First-principles data

| Crystal | Symmetry | Case | observed | Theory | Result |
|---|---|---|---|---|---|
| LaSeO3H | P21/m | - | - | HSE06 | density 3.803 g/cm³; mean distance to the nearest neighbour 1.905 Å; lattice constant a 4.685 Å; lattice constant b 7.363 Å; lattice constant c 6.778 Å; β of the conventional cell 94.56 ° |
| tetragonal Heusler Rh2FeSb | - | - | a = 4.067, c = 7.016 Å | r2SCAN | density 10.71 g/cm³; mean distance to the nearest neighbour 2.723 Å; lattice constant a 4.030 Å; lattice constant c 7.323 Å; mean distance from the Fe site to its 12 nearest neighbours 2.765 Å |
| WSeCl4 | P-1 | - | - | r²SCAN+D3(BJ) | density 4.206 g/cm³; mean distance to the nearest neighbour 2.272 Å; lattice constant a 6.101 Å; lattice constant b 6.985 Å; lattice constant c 8.254 Å; mean distance from the Se site to its first shell of neighbours 2.214 Å |
| NbCdCl4 | C2/m | - | - | r²SCAN+D3(BJ) | density 3.797 g/cm³; mean distance to the nearest neighbour 2.522 Å; lattice constant a 12.92 Å; lattice constant b 3.217 Å; lattice constant c 8.073 Å; β of the conventional cell 115.2 ° |
| AuAs | P4/nmm | - | - | rVV10 | density 11.02 g/cm³; mean distance to the nearest neighbour 2.844 Å; lattice constant a 3.911 Å; lattice constant c 5.358 Å; mean distance from the Au site to its 4 nearest neighbours 2.765 Å |
| beryllia (BeO) | F-43m | +3% biaxial strain in the (001) plane | unstrained BeO (P63mc): density = 3 g/cm³ (fiber) | r2SCAN | density 2.930 g/cm³; mean distance to the nearest neighbour 1.665 Å; shortest distance from Be to its first shell of neighbours 1.665 Å; longest distance from Be to its first shell of neighbours 1.665 Å; strain normal to the (001) plane -2.703 % |
| ZrRuNiZn | F-43m | - | - | r2SCAN | density 8.973 g/cm³; mean distance to the nearest neighbour 2.669 Å; lattice constant a 6.164 Å; mean distance from the Zn site to its 8 nearest neighbours 2.669 Å |
| MgCdZnTeSe2 | Pm | - | - | r2SCAN | density 4.818 g/cm³; mean distance to the nearest neighbour 2.573 Å; lattice constant a 7.422 Å; lattice constant b 4.291 Å; lattice constant c 10.84 Å; β of the conventional cell 103.2 ° |